r2SCAN run on Sc2Ru3Ni (space group R-3m) finished: lattice constant a = 5.093 Å, lattice constant c = 12.44 Å, density = 8.053 g/cm³, mean distance to the nearest neighbour = 2.686 Å, mean distance from Sc to its 16 nearest neighbours = 3.017 Å
HSE06 run on ScAgTe₂ (space group P3̄m1) finished: lattice constant a = 4.203 Å, lattice constant c = 6.934 Å, density = 6.386 g/cm³, mean distance to the nearest neighbour = 2.962 Å, shortest distance between two atoms = 2.942 Å
PBEsol run on V₃Al (space group Pm3̄n), substitutional arsenic impurity at the aluminum site, 12.5% As finished: lattice constant a = 4.743 Å, mean distance from the doped site to its 12 nearest neighbours = 2.612 Å, change in volume per atom = -0.529 %
r2SCAN run on ZrCuGe₂ (space group P4/nmm), substitutional nickel impurity at the copper site, 1 in 8 finished: lattice constant a = 3.787 Å, lattice constant c = 9.182 Å, mean distance from the doped site to its 8 nearest neighbours = 2.545 Å, change in volume per atom = -0.234 %
PBEsol run on DyCu₂In (space group Fm3̄m) finished: lattice constant a = 6.534 Å; vs experiment: a = 6.593 Å (diffraction)
r2SCAN run on AlBN₂ (space group P3m1), substitutional silicon impurity at the boron site, 1 in 9 finished: lattice constant a = 2.879 Å, lattice constant c = 4.684 Å, mean distance from the doped site to its nearest neighbour = 1.760 Å, change in volume per atom = 2.310 %
r2SCAN run on fcc Ni, substitutional rhenium atom, 1 in 27 finished: lattice constant a = 3.493 Å, mean distance from the doped site to its 12 nearest neighbours = 2.473 Å, change in volume per atom = 1.483 %
r2SCAN run on CuGa4Al (space group I4/mcm) finished: lattice constant a = 6.234 Å, lattice constant c = 10.13 Å
r2SCAN run on Zr₃Ti₃GeSi₂ (space group P31m), substitutional vanadium impurity at the titanium site, 1 in 9 finished: lattice constant a = 7.034 Å, lattice constant c = 3.698 Å, mean distance from the doped site to its 12 nearest neighbours = 2.908 Å, change in volume per atom = -0.812 %
r2SCAN run on PtAgO2 (space group P2/m) finished: lattice constant a = 6.244 Å, lattice constant b = 3.091 Å, lattice constant c = 6.356 Å, density = 10.24 g/cm³, mean distance to the nearest neighbour = 2.059 Å, β of the conventional cell = 117.7 °
r2SCAN run on HfZr₂CN₂ (space group I4/mmm), substitutional oxygen impurity at the carbon site, 1 in 5 finished: lattice constant a = 3.252 Å, lattice constant c = 13.81 Å, mean distance from the doped site to its 6 nearest neighbours = 2.373 Å, change in volume per atom = -0.387 %
r2SCAN run on gamma-MoC, substitutional calcium impurity at the molybdenum site, 1 in 18 finished: lattice constant a = 2.937 Å, lattice constant c = 2.827 Å, mean distance from the doped site to its 6 nearest neighbours = 2.357 Å, change in volume per atom = 2.110 %
r2SCAN run on TaW2Mo2Si10 (space group I4/mmm) finished: lattice constant a = 3.216 Å, lattice constant c = 39.43 Å
r2SCAN run on FeCoNi₄ (space group Pmm2) finished: lattice constant a = 2.468 Å, lattice constant b = 3.535 Å, lattice constant c = 7.406 Å
r2SCAN run on ordered Ga₀.₂₅Al₀.₇₅Sb (space group Cc), substitutional germanium impurity at the aluminum site (site 1 of 3), 1 in 12 finished: lattice constant a = 8.751 Å, lattice constant b = 17.47 Å, lattice constant c = 7.565 Å, mean distance from the doped site to its 4 nearest neighbours = 2.736 Å, change in volume per atom = 0.543 %
r2SCAN run on ZrPd₆Si₄ (space group P6̄m2), substitutional nickel impurity at the palladium site (4-fold site), 1 in 18 finished: lattice constant a = 7.088 Å, lattice constant c = 3.730 Å, mean distance from the doped site to its 4 nearest neighbours = 2.352 Å, change in volume per atom = -0.984 %
r2SCAN run on YAuGa6 (space group P4/mmm) finished: lattice constant a = 4.471 Å, lattice constant c = 7.645 Å
PBEsol run on Ni₃O₄ (space group I4₁/amd) (remark: doubtful) finished: lattice constant a = 5.678 Å, lattice constant c = 8.026 Å
r2SCAN run on RuCu₂O₅ (space group C2/m) finished: lattice constant a = 9.478 Å, lattice constant b = 6.417 Å, lattice constant c = 8.397 Å
r2SCAN run on TaCrGaC (space group P3̄m1), substitutional selenium impurity at the carbon site (next to 6 Cr), 1 in 8 finished: lattice constant a = 3.074 Å, lattice constant c = 12.85 Å, mean distance from the doped site to its 6 nearest neighbours = 2.311 Å, change in volume per atom = 4.224 %
HSE06 run on kyanite (Al₂SiO₅) (space group P1̄) finished: lattice constant a = 5.572 Å, lattice constant b = 7.126 Å, lattice constant c = 7.851 Å; vs experiment: a = 7.12, b = 7.848, c = 5.574 Å (single crystal, single-crystal X-ray diffraction, on the paper's own axes)
r2SCAN run on L12 VPt₃, substitutional rhodium impurity at the platinum site, 1 in 24 (remark: doubtful) finished: lattice constant a = 3.893 Å, mean distance from the doped site to its 12 nearest neighbours = 2.734 Å, change in volume per atom = -0.418 %
PBEsol run on TiCoPtCu (space group Pmmm), substitutional manganese impurity at the copper site, 1 in 8 finished: lattice constant a = 3.560 Å, lattice constant b = 3.695 Å, lattice constant c = 3.866 Å, mean distance from the doped site to its 12 nearest neighbours = 2.612 Å, change in volume per atom = 0.131 %
r2SCAN run on A15 V₃Pd (space group Pm3̄n), substitutional ruthenium impurity at the vanadium site, 1 in 24 finished: lattice constant a = 4.781 Å, mean distance from the doped site to its 14 nearest neighbours = 2.781 Å, change in volume per atom = 0.002 %
r2SCAN run on BaMg₆Ag₄ (space group P6̄m2), substitutional calcium impurity at the magnesium site (11-fold site), 1 in 18 finished: lattice constant a = 8.051 Å, lattice constant c = 4.548 Å, mean distance from the doped site to its 11 nearest neighbours = 3.208 Å, change in volume per atom = 2.004 %
r2SCAN+D3(BJ) run on In₃Ga₅Te₄Se₄ (space group Pm), substitutional iodine impurity at the selenium site (site 4 of 4), 1 in 8 finished: lattice constant a = 7.019 Å, lattice constant b = 4.064 Å, lattice constant c = 16.91 Å, mean distance from the doped site to its 3 nearest neighbours = 2.894 Å, change in volume per atom = 1.812 %
r2SCAN+rVV10 run on ZrPdTe₄ (space group P3̄m1), substitutional titanium impurity at the zirconium site, 1 in 4 finished: lattice constant a = 3.992 Å, lattice constant c = 12.06 Å, mean distance from the doped site to its 6 nearest neighbours = 2.823 Å, change in volume per atom = -1.282 %
rVV10 run on ordered Zr₀.₅Ti₀.₅Se₂ (space group P2/m), substitutional cerium impurity at the titanium site, 1 in 4 finished: lattice constant a = 6.116 Å, lattice constant b = 3.796 Å, lattice constant c = 6.581 Å, mean distance from the doped site to its 6 nearest neighbours = 2.852 Å, change in volume per atom = 5.021 %
r2SCAN run on D022 TiAl₃ (space group I4/mmm), substitutional zirconium impurity at the aluminum site (site 1 of 2), 1 in 27 finished: lattice constant a = 3.860 Å, lattice constant c = 8.539 Å, mean distance from the doped site to its 12 nearest neighbours = 2.881 Å, change in volume per atom = 1.619 %
r2SCAN run on Cr₂AlB₂ (space group Cmmm), substitutional vanadium impurity at the chromium site, 25% V finished: lattice constant a = 2.934 Å, lattice constant b = 11.04 Å, lattice constant c = 2.940 Å, mean distance from the doped site to its 6 nearest neighbours = 2.190 Å, change in volume per atom = 2.246 %
PBEsol run on MnAl (space group Pm-3m) finished: lattice constant a = 2.913 Å; vs experiment: a = 2.98 Å (CsCl type)
r2SCAN run on mitrofanovite Pt₃Te₄, substitutional sulfur impurity at the tellurium site (site 1 of 2), 1 in 16 finished: lattice constant a = 3.981 Å, lattice constant c = 37.01 Å, mean distance from the doped site to its 3 nearest neighbours = 2.496 Å, change in volume per atom = -1.204 %